Simulation summary

At the PBEsol level, C1 In1 Zr2 (R$\bar{3}$m) shows a V/N of 17.9 Å3/atom.
At the TM level, Mo1 Ta1 W2 (Immm) (P = 8 GPa) shows a V/N of 15.8 Å3/atom.
At the PET-OMAD-S (machine-learned potential) level, Al5 Ga1 P3 Sb3 (Pmm2) shows a V/N of 24.2 Å3/atom.
According to PET-OMAD-S (machine-learned potential), rocksalt caesium fluoride (Fm$\bar{3}$m) (+0.8% [001] uniaxial strain) has a V/N of 26.4 Å3/atom. Measurements on unstrained CsF (Fm-3m) find a volume of 27.11 Å³/atom (diffraction).
According to MACE-MPA-0 (machine-learned potential), RbCu3TeSe (P3m1) has a V/N of 30.1 Å3/atom.
At the MACE-MPA-0+D3(BJ) (machine-learned potential) level, Sb4 Se3 (R$\bar{3}$m) (-1% [1$\bar{1}$00] uniaxial strain) shows a V/N of 27.1 Å3/atom.
According to HSE06, Ga1 Ge1 (Cm) has a V/N of 21.2 Å3/atom.
According to PET-OMat-S (machine-learned potential), cubic Pb2ScNbO6 (Fm-3m) has a V/N of 13.9 Å3/atom.
At the PBEsol level, CsAgAsCl6 (C2) shows a V/N of 32.6 Å3/atom.
At the r2SCAN level, Co2 Cu2 In2 Ti1 Zr1 (P$\bar{4}$m2) (+0.8% (110) biaxial strain) shows a V/N of 15.1 Å3/atom.
According to r2SCAN, Al1 Ga3 In2 P6 (P1) has a V/N of 22.0 Å3/atom.
According to r2SCAN+D3(BJ), AuGaSSe (P63mc) has a V/N of 22.7 Å3/atom.
At the PET-OMat-S (machine-learned potential) level, half-Heusler MgPtSb shows a V/N of 21.4 Å3/atom.
At the r2SCAN+rVV10 level, Cu1 Hf1 Ni1 Rh1 (Pmmm) (+1.6% (001) biaxial strain) shows a V/N of 13.9 Å3/atom.
At the r2SCAN+SOC level, Os3As2 (P-3m1) shows a V/N of 15.5 Å3/atom.
According to HSE06, BaFe2PAs (I4mm) (+1.5% uniaxial strain along [100]) has a V/N of 18.3 Å3/atom.